1. MgGeN2 (R-3m): r2SCAN+D3(BJ) computed smallest direct gap 3.584 eV [experimental value: MgGeN2 (Pna21): band gap = 4.28 eV (film, optical transmittance)]
2. Hf2Zr2C3N (R-3m), -1.2% biaxial strain in the (0001) plane: PBE density of states within about 0.2 eV of the Fermi level 0.151 states/eV per atom, energy relative to the unstrained cell 6.217 meV/atom, mean in-plane stress, positive in tension -6.604 GPa
3. AlB2N3 (Amm2), at 3 gigapascals: PBE+D3 computed band gap 2.0 eV
4. L10 NiZn, biaxially strained by +2% in the (001) plane: PBE lowest optical phonon at the zone centre (negative if imaginary) 212.8 cm⁻¹